First-principles data

Task: estimate the evGW0@r²SCAN result for Sc2In2N3F3 in C2.
Answer: calculated smallest direct gap 3.287 eV and median energy of the optical transitions 7.104 eV

Q: What does r²SCAN give for SrCsCO3F in P-6m2 ((11-20) plane strained biaxially by -1%)?
A: The volume is 17 Å³/atom.

Q: What does HSE06 give for intermetallic Co2Ru4Ni6Cu3 in C2/m ([010] axis strained uniaxially by -0.75%)?
A: The calculated band gap is 0.0 eV.

Task: estimate the HSE06+D3(BJ) result for C6H14N2O10 in P-1.
Answer: calculated band gap 4.5 eV

Q: What does PET-OMat-S (machine-learned potential) give for intermetallic Fe6Cu3PdNi2 in P4/mmm ((001) plane strained biaxially by -1.5%)?
A: The volume is 12 Å³/atom.

Task: estimate the PBEsol+DMFT result for intermetallic Mn4Fe3Ni in Fmmm.
Answer: calculated band gap 0.0 eV

Task: estimate the optB88-vdW result for Li2CN2 in I4/mmm ((001) plane strained biaxially by +0.5%).
Answer: volume 12 Å³/atom
When unstrained Li2CN2 (I4/mmm) is measured, the volume is 11.78 Å³/atom (diffraction).

Task: estimate the PET-OMat-S (machine-learned potential) result for intermetallic FeRhNi4 in Amm2 ((001) plane strained biaxially by -1%).
Answer: energy relative to the unstrained cell 2.423 meV/atom and mean in-plane stress, positive in tension -3.397 GPa